Simulation summary

ZnAl [R-3m] / PBEsol / density of states within about 0.2 eV of the Fermi level 0.313 states/eV per atom / mean Fermi velocity 14.24 10⁵ m/s / energy relative to the Cm structure -3.70 meV/atom
Cu2AuIn [F-43m] / WC / density of states within about 0.2 eV of the Fermi level 0.269 states/eV per atom / mean Fermi velocity 12.69 10⁵ m/s
Cr2SeTe [Pmn21], +2.4% uniaxial strain along [100], other dimensions held / LDA / density of states within about 0.2 eV of the Fermi level 0.696 states/eV per atom / largest spin moment on one atom 3.723 μB
CsKSnN2 [P-4m2] / PBE / density of states within about 0.2 eV of the Fermi level 0.750 states/eV per atom
LaMn2Si2 [I4/mmm], biaxially strained by -1.5% in the (001) plane / PBEsol / density of states within about 0.2 eV of the Fermi level 0.577 states/eV per atom / spin polarisation near the Fermi level 7.29 % / largest spin moment on one atom 1.723 μB / energy relative to the unstrained cell 4.919 meV/atom / mean in-plane stress, positive in tension -3.029 GPa [experiment: unstrained LaMn2Si2 (I4/mmm): ordered moment 2.74 μB (for Mn, 4.2 K, neutron powder diffraction)]
ZrNbC2 [R-3m] / PBEsol / density of states within about 0.2 eV of the Fermi level 0.316 states/eV per atom / mean Fermi velocity 6.309 10⁵ m/s
V3Si [Pm-3n], in the unit cell of Cr3Si / PBEsol / density of states within about 0.2 eV of the Fermi level 1.349 states/eV per atom
Sr2NbZrO6 [P4/mmm] / PBE / density of states within about 0.2 eV of the Fermi level 0.225 states/eV per atom
Ge2In2STe4 [Cm], under 8 GPa / r2SCAN / density of states within about 0.2 eV of the Fermi level 0.266 states/eV per atom
TiMoSi2 [P2_1/m], -1.2% axial strain in the [001] direction / PBE / density of states within about 0.2 eV of the Fermi level 0.487 states/eV per atom
ordered Ta0.5Nb0.5P [Pmmn] / PBE / density of states within about 0.2 eV of the Fermi level 0.617 states/eV per atom
FeNi2Zn [Pmmm] / r2SCAN / density of states within about 0.2 eV of the Fermi level 0.543 states/eV per atom / mean Fermi velocity 4.713 10⁵ m/s / spin polarisation near the Fermi level -44.15 % / largest spin moment on one atom 3.240 μB